Simulation summary

Ba2HgIn (space group Fm-3m) / r²SCAN+D4 / cell volume per atom 37.2 Å³ per atom
Al2GeO6Zn (space group P-3m1) / rVV10 / cell volume per atom 10.9 Å³ per atom
WTiSiN (space group Pmm2) / PET-MAD-S 1.6 (machine-learned potential) / cell volume per atom 12.7 Å³ per atom
ordered Ti0.2Zr0.8 (space group R-3m) / DFT (PBEsol) / cell volume per atom 20.8 Å³ per atom
gamma′-Co3Ti, -2.4% biaxial strain in the (111) plane / r2SCAN meta-GGA (remark: doubtful) / cell volume per atom 11.1 Å³ per atom; vs lab value: unstrained Co3Ti (Pm-3m): volume 11.38 Å³/atom (diffraction)
BaCdCu2P2 (space group P-3m1) / PET-OMat-S (machine-learned potential) / cell volume per atom 19.8 Å³ per atom
silver aluminum diselenide (space group P3m1), -0.5% biaxial strain in the (0001) plane / DFT-LDA / cell volume per atom 20.2 Å³ per atom; vs lab value: unstrained AgAlSe2 (I-42d): volume 23.83 Å³/atom (diffraction)
AlGa2N3 (space group P3m1), at 10 GPa / r2SCAN meta-GGA / cell volume per atom 10.6 Å³ per atom
BeLiP (space group F-43m) / DFT-LDA / cell volume per atom 12.4 Å³ per atom; vs lab value: BeLiP (P4/nmm): volume 13.15 Å³/atom (diffraction)
C2GeSi2 (space group R-3m) / r2SCAN meta-GGA / cell volume per atom 13.8 Å³ per atom
Al3CuNbTa (space group R3m) / DFT (PBEsol) / cell volume per atom 14.8 Å³ per atom
CoMg4NiSc4 (space group Cmmm) / MACE-MPA-0 (machine-learned potential) / cell volume per atom 20.3 Å³ per atom